First-principles data

EAM (force field) predicts that FePd3Pt (space group Cm) has an average volume per atom of 14 Å^3/atom.

r2SCAN+D3(BJ)-ATM gives SnSSe (space group C2/m) a calculated VBM–CBM gap of 1.1 eV. As measured, SnSSe (alloy, P-3m1) has a band gap of 1.59 eV (nanostructure, diffuse reflectance).

PBEsol predicts that a neutral rhodium vacancy (next to 9 Rh and 3 W) in WRh5 (space group P-62m) (36 atoms/cell) has a density of electronic states g(E) within roughly 0.4 eV on either side of the Fermi level of 1.003 states/eV per atom.

optPBE-vdW predicts that zinc at the aluminum position (next to 3 P and 1 Sb) in ordered Ga0.75Al0.25P0.75Sb0.25 (space group P3m1) (substituted fraction x = 1/6) has a calculated energy gap between occupied and unoccupied states of 0.000 eV.

PBEsol gives nickel at the manganese position (3-fold site) in Mn6B2Si (space group Immm) (substituted fraction x = 1/24) (remark: doubtful: the cells may be in different spin or electronic states, so their differences needn't come from the stated change) a net spin magnetic moment per cell of 2.708 Bohr magnetons.

MVS gives a sheet of PuI3 (space group Cmcm) (2 layers) a highest spin magnetic moment among all atomic sites of 4.995 Bohr magnetons.

r2SCAN+D3(BJ) gives a neutral nitrogen vacancy (next to 2 Al, 1 Ga and 1 In) in In2Ga3Al2N7 (space group Cm) (42-atom supercell, referenced to the pure elements) (remark: doubtful: it includes the strain energy of another functional's geometry) a ΔEf of 4.5 eV.

GW (G₀W₀@r2SCAN) gives nitrogen at the oxygen position in SrHOBr (space group C2/m) (substituted fraction x = 1/8) (remark: doubtful) a calculated max. energy gap near EF of 3.792 eV.

r2SCAN predicts that Ca2Ir2GaSi (space group P4mm) has a lattice parameter along the a axis of 4.199 Å and a cell parameter along the c axis of 6.931 Å.

LAK gives a neutral hydrogen interstitial defect in orthorhombic distrontium silicide (strontium-rich, 24 atoms/cell) (remark: doubtful: it includes the strain energy of another functional's geometry) a ΔEf of 0.4 eV.

vdW-DF-cx gives the V5Cu(010) surface (space group Cmmm) (thickness t = 12.0 Å) a surface formation energy of 3.4 J m-2.

HSE06 gives a neutral carbon self-interstitial in Sc8CS4 (space group R-3m) (26 atoms/cell) a density of electronic states g(E) within roughly 0.4 eV on either side of the Fermi level of 0.356 states/eV per atom.